Simulation summary

According to LDA, Cl2CuF2In in #99 has a computed band gap of 0.00 eV. According to r²SCAN, Al4AsSb3 in #38 has a computed band gap of 0.85 eV. At the HSE06@PBE level, PtS3Se3Sn2 in #8 (+2.4% biaxial strain in the (001) plane) shows a computed band gap of 1.29 eV. At the PBE level, O9Pb3SnTi2 in #99 shows a computed band gap of 1.72 eV. At the LDA level, O8Ti3Zr in #12 (-1% biaxial strain in the (001) plane) shows a computed band gap of 1.97 eV. According to LDA, zinc-blende CSn has a computed band gap of 0.84 eV. According to PBE0@PBE, MgO7Zn6 in #8 (+1.5% biaxial strain in the (001) plane) has a computed band gap of 3.26 eV. According to PBEsol, Hf2NbO8Zr in #38 (+0.5% biaxial strain in the (010) plane) has a computed band gap of 0.00 eV. According to PBEsol, PbSc2Zn in #123 has a computed band gap of 0.00 eV. At the optB86b-vdW level, Ga2S2Te in I41md shows a computed band gap of 2.08 eV. According to LDA, GePt2 in #62 has a computed band gap of 0.00 eV. According to HSE06@PBE, Cl12Cs4HfSn in #166 (-1.5% biaxial strain in the (10-10) plane) has a computed band gap of 4.30 eV. At the LDA level, Be2C in Fm-3m shows a computed band gap of 1.20 eV. At the PBEsol level, CCdSiTe in #156 shows a computed band gap of 0.00 eV. In the lab, unstrained MgO (rocksalt, Fm-3m) shows a band gap of 7.5 eV (direct). According to vdW-DF, wurtzite MgO in #186 (-1.5% biaxial strain in the (11-20) plane) has a computed band gap of 3.51 eV. At the PBE0 level, GeHfO4 in #65 shows a computed band gap of 3.71 eV. In the lab, O2Si (amorphous) shows a band gap of 8.9 eV (approximate). At the HSEsol level, beta-cristobalite O2Si in #227 shows a computed band gap of 7.24 eV. As measured, Cu2MnSe4Sn (kesterite, I-4) has a band gap of 0.88 eV (direct). At the HSE06 level, Cu2MnSe4Sn in #38 shows a computed band gap of 0.00 eV. According to HSE06, O2W in #136 (on the lattice of RuO2) has a computed band gap of 0.00 eV. Measurements on S2ScTl (P63/mmc) find a band gap of 1.51 eV (optical). At the GW (G0W0 from PBE) level, S2ScTl in #194 shows a computed band gap of 1.49 eV. At the RPBE level, MoS2TaTe2 in #156 (+2.4% biaxial strain in the (0001) plane, other dimensions held) shows a computed band gap of 0.00 eV. Measurements on unstrained Ga2O3 (β, C2/m) find a band gap of 4.6 eV. According to PBE, monoclinic Ga2O3 (+3% uniaxial strain along [100]) has a computed band gap of 2.19 eV. At the HSE06@PBE level, CdS2Zn in #115 (-4.5% uniaxial strain along [100], other dimensions held) shows a computed band gap of 2.33 eV. At the GW (G0W0 from PBE) level, Se5TaV in #6 shows a computed band gap of 1.07 eV.